Simulation summary

[r²SCANh] hexagonal MgCsH3 in P6_3/mmc, No. 194: total magnetic moment per atom = 0.00 μ_B/atom
[r²SCAN] orthorhombic InKOS in I2_12_12_1, No. 24: total magnetic moment per atom = 0.00 μ_B/atom
[r²SCAN] rhombohedral Pd3S in R32, No. 155: total magnetic moment per atom = 0.00 μ_B/atom
[r²SCAN+U] GaVO4 in I41md: total magnetic moment per atom = 0.00 μ_B/atom
[HSE06] SrCu2S2 in P-3m1: total magnetic moment per atom = 0.00 μ_B/atom
[r²SCAN] cubic Ir2As in Fm-3m, No. 225: total magnetic moment per atom = 0.00 μ_B/atom
[r²SCAN+rVV10] orthorhombic ordered RbBr0.5Cl2.5 in Pmc2_1, No. 26: total magnetic moment per atom = 0.00 μ_B/atom
[r²SCAN+D4] TeS in P3221: total magnetic moment per atom = 0.00 μ_B/atom
[r²SCAN] cubic GaRhCoMn in F-43m, No. 216: total magnetic moment per atom = 0.00 μ_B/atom [experiment: GaRhCoMn (alloy, Fm-3m): saturation moment per atom 0.8475 μB (5 K, SQUID magnetometry)]
[r²SCAN+rVV10] tetragonal Cd4BaSe2S3 in P-4m2, No. 115: total magnetic moment per atom = 0.00 μ_B/atom
[optB86b-vdW] orthorhombic CuNdCsTe3 in Cmcm, No. 63 (remark: 4f moments left out): total magnetic moment per atom = 0.00 μ_B/atom
[r²SCAN] hexagonal Cu3As in P6_3/mmc, No. 194: total magnetic moment per atom = 0.00 μ_B/atom
[r²SCAN+rVV10] InSn in P4/mmm: total magnetic moment per atom = 0.00 μ_B/atom
[r²SCAN] tetragonal Cr5PoTe4 in I4/m, No. 87: total magnetic moment per atom = 2.00 μ_B/atom
[r²SCAN] ZnMn4N5 in I4/m: total magnetic moment per atom = 0.00 μ_B/atom
[r²SCAN+rVV10] orthorhombic TlCs2As3P4 in Pnma, No. 62: total magnetic moment per atom = 0.00 μ_B/atom